In experiments on BiSCl (Pnma), the formation enthalpy is -207.5 kJ/mol (powder, 298 K, decomposition pressure measurements).
Q: What does r2SCAN+rVV10 give for BiSCl (Pnma)?
A: The E_f is -0.81 eV atom⁻¹.

Q: What does r²SCAN give for Ba2As2O7 (No. 62)?
A: The ρ is 4.51 g/cm^3, the ΔE vs. competing phases is 7 meV per atom and the cohesive energy of the solid is 4.97 eV atom⁻¹.

Task: estimate the r2SCAN+rVV10 result for the (103) surface of LaNi2Si2 (I4/mmm) (no spin).
Answer: E_surf 1.67 J/m^2

Task: estimate the r2SCAN+rVV10 result for the cesium barium indium telluride CsBaInTe3 (No. 63).
Answer: ρ 4.85 g/cm^3, ΔE vs. competing phases 49 meV per atom and cohesive energy of the solid 3.46 eV atom⁻¹

Q: What does r²SCAN give for Sr2ClF3 (No. 164)?
A: The net spin moment is 0.00 μB/atom.

Q: What does r2SCAN+rVV10 give for the (11-23) surface of sodium cadmium chloride Na2Cd3Cl8 (No. 166)?
A: The E_surf is 0.33 J/m^2.

Experiment gives BaAu2 (P6/mmm) a volume of 27.44 Å³/atom (diffraction).
Task: estimate the LDA result for the Ba-Au compound BaAu2 (No. 191) (compare: mixture).
Answer: LDA equilibrium volume 26.14 Å3/atom and energy of formation ΔEf (DFT-LDA) -0.691 eV atom⁻¹

Task: estimate the r2SCAN+rVV10 result for the (0001) surface of Ti2In2N (P-3m1).
Answer: work function 4.17 eV

Task: estimate the a hybrid's calculation of manganese's light (HSE06 ΔSCF on r2SCAN+U's structure, scaled to measurement) result for CdK2P2O7 (No. 5).
Answer: luminescence energy of divalent manganese 2.09 eV

Task: estimate the VASP (PBE, rigid bands) result for H|Si4|Cl at +0.5% strain with 17×10¹² electrons per cm².
Answer: Stark shift ΔEg -77 meV

Task: estimate the r2SCAN+rVV10 result for Be3Te2I2 (No. 115).
Answer: ρ 4.83 g/cm^3, ΔE vs. competing phases 14 meV per atom and cohesive energy of the solid 3.32 eV atom⁻¹

Task: estimate the BEEF-vdW against the same mixture result for the technetium arsenide Tc3As7 (No. 229) (compare: mixture).
Answer: BEEF-vdW energy relative to the mixture of competing phases -5 meV per atom